First-principles data

Mg3HgTe4 [I-42m]
functional: DFT-HSE06
calculated least direct gap: 2.30 eV

monoclinic Ba2 F10 Mg3 [C2/m]
functional: DFT-HSE06
calculated least direct gap: 9.61 eV

cubic O7 Pa2 Pb2 [Fd-3m]
functional: DFT-HSE06
calculated least direct gap: 2.75 eV

thortveitite-type Zn<sub>2</sub>V<sub>2</sub>O<sub>7</sub>
functional: DFT-HSE06
calculated least direct gap: 3.80 eV

orthorhombic Al<sub>2</sub>Mo<sub>3</sub>O<sub>12</sub>
functional: DFT-r2SCAN
calculated least direct gap: 4.27 eV

rhombohedral O3 Sb1 Zn1 [R3]
functional: DFT-HSE06
calculated least direct gap: 2.98 eV

tetragonal Ca2 Mg1 O7 Si2 [P-42<sub>1</sub>m]
functional: DFT-HSE06
calculated least direct gap: 6.75 eV
density: 2.95 g/cm³
energy above competing phases: 23 meV/atom
measured: density = 2.94 g/cm³ (akermanite, mineral specific gravity)

orthorhombic O5 Si1 Zn2 [Imm2]
functional: DFT-HSE06
calculated least direct gap: 4.51 eV

LiGeSbSe3 [P21]
functional: DFT-HSE06
calculated least direct gap: 0.71 eV
calculated band gap with spin-orbit coupling: 0.64 eV

rhombohedral Ba3 La4 O9 [R3]
functional: DFT-HSE06
calculated least direct gap: 4.40 eV
density: 5.87 g/cm³
energy above competing phases: 47 meV/atom

CaBi2Ta2O9 [Cmc21]
functional: DFT-HSE06
calculated least direct gap: 4.27 eV

rhombohedral Pb4 S4 Sn1 Te1 [R3m]
functional: DFT-HSE06
calculated least direct gap: 0.71 eV
calculated band gap with spin-orbit coupling: 0.24 eV

Ba2BiGa11O20 [Cm]
functional: DFT-HSE06
calculated least direct gap: 4.96 eV
calculated band gap with spin-orbit coupling: 4.61 eV

monoclinic Ga2 O9 Y4 [P2<sub>1</sub>/c]
functional: DFT-HSE06
calculated least direct gap: 5.36 eV
density: 5.06 g/cm³
energy above competing phases: 21 meV/atom

NbON [I41md]
functional: DFT-HSE06
calculated least direct gap: 2.49 eV
measured: NbON (P21/c): band gap = 2.1 eV (film)

tetragonal BiOBr [P4/nmm]
functional: DFT-HSE06
calculated least direct gap: 3.30 eV
calculated band gap with spin-orbit coupling: 2.69 eV
measured: smallest direct gap = 3.0 eV (293 K, optical absorption), band gap = 2.87 eV